{"formula": "Pd₄H₃(001) surface", "sg": "Cmmm", "xc": "r²SCAN", "work function [eV]": 5.14}
{"formula": "BiScO₄", "sg": "I4̄m2", "xc": "an independent-particle absorption spectrum (r²SCAN, shifted to HSE06's gap)", "computed height of the onset of absorption above the band gap [eV]": 0.46}
{"formula": "LuHf2B2N2", "sg": "R-3m", "case": "spin-orbit: if heavy", "xc": "the Boltzmann equation for a metal (r²SCAN, scaled by Ziman's formula, with PBEsol's spin-orbit correction)", "phonon-limited resistivity at 77 K by Ziman's formula in r2SCAN, with any correction for spin-orbit coupling [μΩ cm]": 1.02}
{"formula": "K₂SrV₄O₁₂", "sg": "P4/nbm", "xc": "r²SCAN", "bulk modulus [GPa]": 44}
{"formula": "Sr₂Hf₃O₈", "sg": "C2/m", "xc": "r²SCAN", "energy of formation [eV per atom]": -3.62}
{"formula": "NaCr₃Te₃", "sg": "P6₃/m", "xc": "r²SCAN", "density [g/cm³]": 5.31, "energy above competing phases [meV/atom]": 78, "cohesive energy [eV/atom]": 3.10}
{"formula": "RuIr₃O₈", "sg": "Immm", "xc": "r²SCAN", "largest atomic moment [μB]": 0.49, "magnetisation [T]": 0.05, "size of the spin polarisation at Fermi level [%]": 9, "lead of parallel spins over the best other order [meV per magnetic atom]": 9}
{"formula": "Pd₂Pt₈As₃Se₅(102) surface", "sg": "P1", "xc": "r²SCAN", "surface energy [J/m²]": 0.98}
{"formula": "Ba₃O₂Te", "sg": "Pmmn", "xc": "r²SCAN+rVV10", "energy of formation [eV per atom]": -2.54}
{"formula": "YTiO₃", "sg": "P1̄", "experimental value": "YTiO3 (orthorhombic perovskite (GdFeO3 type), Pnma): bulk modulus 163 GPa (295 K, synchrotron powder XRD in diamond-anvil cell)", "xc": "r²SCAN+U", "bulk modulus [GPa]": 164}
{"formula": "Cu₂HgSiTe₄", "sg": "I4̄", "xc": "r²SCAN", "lattice thermal conductivity in its best direction at 300 K by the Boltzmann equation in r2SCAN [W/(m K)]": 1.94}
{"formula": "Sc4AsTe3", "sg": "Cmmm", "xc": "the Boltzmann equation for a metal (r²SCAN, scaled by Ziman's formula, with PBEsol's spin-orbit correction)", "phonon-limited resistivity at 77 K by Ziman's formula in r2SCAN, with any correction for spin-orbit coupling [μΩ cm]": 7.44}
{"formula": "Sc7Ti2TaN10", "sg": "P2/m", "xc": "r²SCAN", "volume [Å³ per atom]": 10.8}
{"formula": "Sn₂GeAs₂", "sg": "R3̄m", "xc": "G₀W₀@r²SCAN", "lifetime of electrons at 2 eV by G0W0 [fs]": 12.6, "inelastic mean free path of electrons at 2 eV by G0W0 [nm]": 18.5, "inelastic mean free path of electrons at 5 eV by G0W0 [nm]": 3.3, "lifetime of holes at 2 eV by G0W0 [fs]": 11.1, "inelastic mean free path of holes at 2 eV by G0W0 [nm]": 9.9}
{"formula": "Pr₂Cu₂O₅", "sg": "Pbam", "xc": "r²SCAN+U", "remark": "4f moments left out", "net moment [μB per atom]": 0.00}
{"formula": "BaLaNb2O3N3", "sg": "R3", "case": "(10-14) surface", "xc": "r²SCAN", "surface energy [J/m²]": 1.27}